With RS-DDH, we obtain for NbRhPb in F-43m, cubic a calculated smallest direct gap of 1.227 eV.
Calculations on wakefieldite (YVO4) (biaxially strained by -1.5% in the (001) plane) with DD-r2SCANH yield a calculated smallest direct gap of 5.513 eV. Experiment gives unstrained YVO4 (I41/amd) a band gap of 3.8 eV.
Calculations on Ba2CaWO6 in C2/m, monoclinic ([001] axis strained uniaxially by +2%) with hybrid DFT (HSE06) yield a calculated smallest direct gap of 4.345 eV. When unstrained Ba2CaWO6 (I4/m) is measured, the band gap is 3.6 eV (powder, diffuse reflectance).
Calculations on In3BP4 in P-4m2, tetragonal (constrained to the Ga3BP4 lattice) with hybrid DFT (HSE06) yield a calculated smallest direct gap of 0.502 eV.
Calculations on stannite Cu2CdSiTe4 in I-42m, tetragonal (+1.5% equibiaxial strain in (001), other strain components zero) with optB88-vdW yield a calculated smallest direct gap of 0.257 eV.
With hybrid DFT (HSE06), we obtain for Mg2SnSiN4 in I-42m (at 8 GPa) a calculated smallest direct gap of 3.510 eV.
Calculations on Mg2Cd5STe6 in R3m, rhombohedral (biaxially strained by +2.4% in the (0001) plane) with GW (G0W0@r2SCAN) yield a calculated smallest direct gap of 1.334 eV.
Calculations on Al4SiC4 in P63mc (+1.5% biaxial strain in the (0001) plane, other dimensions held) with hybrid DFT (HSE06) yield a calculated smallest direct gap of 2.644 eV, an energy relative to the unstrained cell of 7.669 meV/atom and a mean in-plane stress, positive in tension of 7.098 GPa. When unstrained Al4SiC4 (hexagonal wurtzite-type Al4SiC4, P63mc) is measured, the smallest direct gap is 3.2 eV (phase modulated spectroscopic ellipsometry).